{"formula": "AuGa2", "sg": "Fm-3m", "xc": "r2SCAN0", "compression modulus [GPa]": 99}
{"formula": "monoclinic CaSi2O5", "expt.": "bulk modulus 178.2 GPa (single crystal, single-crystal X-ray diffraction to 5.9 GPa)", "xc": "revPBE", "compression modulus [GPa]": 153}
{"formula": "inverse spinel cobalt ferrite", "sg": "Imma", "expt.": "CoFe2O4 (inverse spinel, Fd-3m): bulk modulus 179.4 GPa (298 K, reciprocal of measured compressibility)", "xc": "HSEsol", "compression modulus [GPa]": 209}
{"formula": "cubic cesium silver bismuth bromide", "expt.": "bulk modulus 27.3 GPa", "xc": "vdW-DF3-opt2", "compression modulus [GPa]": 27}